{"formula": "W-Mo compound W₃Mo₂", "sg": "C2/m, #12", "case": "(001) facet, 5.0 Å thick layer", "xc": "GGA-PBEsol", "D(E) averaged from about 0.2 eV below to about 0.2 eV above EF [states/eV per atom]": 0.982}
{"formula": "Zr₃GeO₈", "sg": "I4̄2m, #121", "case": "point defect Sc(Zr) (4-fold site), substituted fraction x = 1/6", "xc": "GGA-PBEsol", "calculated largest energy gap near the Fermi level [eV]": 3.984, "calculated energy gap between occupied and unoccupied states [eV]": 0.000}
{"formula": "lead tungsten oxide (Pb₂WO₅)", "sg": "C2/m, #12", "xc": "GGA-PBE", "ρ_calc [g/cc]": 7.485, "mean NN distance [angstrom]": 2.004, "a-axis lattice constant [angstrom]": 14.41, "b lattice parameter [angstrom]": 5.961, "unit-cell edge length c [angstrom]": 7.540, "interaxial angle β in the conventional cell [deg]": 111.7, "experiment": "a = 14.213, b = 5.801, c = 7.348 Å (single crystal, 297 K, single-crystal X-ray diffraction, on the paper's own axes)"}
{"formula": "HfSn2S5Se", "case": "P substituting for S (site 3 of 5) in a sheet, 6.67% P", "xc": "GGA-PBE", "E_vac − EF [eV]": 6.22}
{"formula": "(001)-oriented B1 RbCl surface", "case": "16.3 Å thick layer", "xc": "PET-OMat-S+D3(BJ) (machine-learned potential)", "surface energy γ [J/m²]": 0.19}
{"formula": "Sn3Ge4Si3", "sg": "Cm", "case": "neutral Ge-on-Si antisite (next to 1 Ge and 3 Si), 30-atom cell, from the pure elements", "xc": "r²SCAN", "formation enthalpy [eV]": -0.14}
{"formula": "Sb", "case": "thin (0001)-oriented layer, t ≈ 15 Å, outermost Sb atoms replaced with As", "xc": "DFT-LDA", "E_vac − EF [eV]": 5.03}
{"formula": "tungsten molybdenum carbide (WMo₂C₃)", "sg": "P6̄m2, #187", "xc": "DFT-LDA", "softest optical mode frequency at q = 0 (negative if unstable) [cm⁻¹]": 171.9}
{"formula": "Mo₂Ta₂CN₃", "sg": "P3m1, #156", "case": "point defect V(Ta)⁰ (next to 6 N), simulation box of 32 atoms", "xc": "GGA-PBE", "D(E) averaged from about 0.4 eV below to about 0.4 eV above EF [states/eV per atom]": 0.429}
{"formula": "cerium palladium silicide (CePd₂Si₂)", "sg": "I4/mmm, #139", "case": "point defect Al(Si), -1.6% (001) epitaxial strain, dopant fraction 1/10", "xc": "GGA-PBEsol", "D(E) averaged from about 0.4 eV below to about 0.4 eV above EF [states/eV per atom]": 1.600, "DOS spin polarization near EF [%]": 13.65, "highest spin moment of any atom [μ_B]": 0.184}
{"formula": "NbSiAs", "sg": "P4/nmm", "case": "Zr substituting for Nb, 1 in 8", "xc": "r2SCAN+rVV10", "D(E) averaged from about 0.4 eV below to about 0.4 eV above EF [states/eV per atom]": 0.232}
{"formula": "indium gallium selenide (InGaSe₂)", "sg": "P3̄m1, #164", "xc": "PET-MAD-S 1.6+D3(BJ) (machine-learned potential)", "softest optical mode frequency at q = 0 (negative if unstable) [cm⁻¹]": 18.59}